First-principles data

At the HISS level, a (110)-oriented surface of Ti₂Rh (No. 139) (6.4 Å thick) shows a calculated band gap of 0.00 eV. Measurements on bulk Ti2Rh (phase not stated) find a band gap of 0 eV (a metal, no gap). At the HSE06+D3(BJ) level, CaThBr₆ (No. 51) shows a calculated band gap of 3.25 eV. According to DFT (PBEsol), a (110)-oriented surface of TaPdZn₂ (No. 123) (10.1 Å thick) has a calculated band gap of 0.00 eV. According to HSE06 hybrid DFT, CeTeCl (No. 129) (remark: doubtful) has a calculated band gap of 0.90 eV. According to HSE06 hybrid DFT, the (0001) surface of CoPd (R-3m) (8.4 Å film) has a calculated band gap of 0.00 eV. Measurements on bulk Pd0.5Co0.5 (alloy) find a band gap of 0 eV (metallic, no gap). According to HSE06 hybrid DFT, CsCl-type CaPd (Pm-3m) has a calculated band gap of 0.00 eV. According to HSE06 hybrid DFT, the (001) surface of CsO4Br (I41/amd) (11.1 Å film) has a calculated band gap of 5.94 eV. At the rev-vdW-DF2 level, HgHI (No. 1) shows a calculated band gap of 1.64 eV. According to HSE12s, a (101̄1)-oriented surface of Ru₆Pt (No. 166) (9.3 Å thick) has a calculated band gap of 0.00 eV. At the TASK level, a (101)-oriented surface of lithium oxide (No. 136) (12.4 Å thick) (remark: doubtful) shows a calculated band gap of 3.71 eV. As measured, bulk Li2O (Fm-3m) has an optical gap of 6.6 eV (optical absorption). At the GAM level, a (001)-oriented surface of CsKO (No. 12) (6.8 Å thick) shows a calculated band gap of 0.33 eV. According to rVV10, β-PbO2 (P42/mnm) has a calculated band gap of 0.00 eV. Experimentally, PbO2 (P42/mnm) has an optical gap of 1.7 eV (β).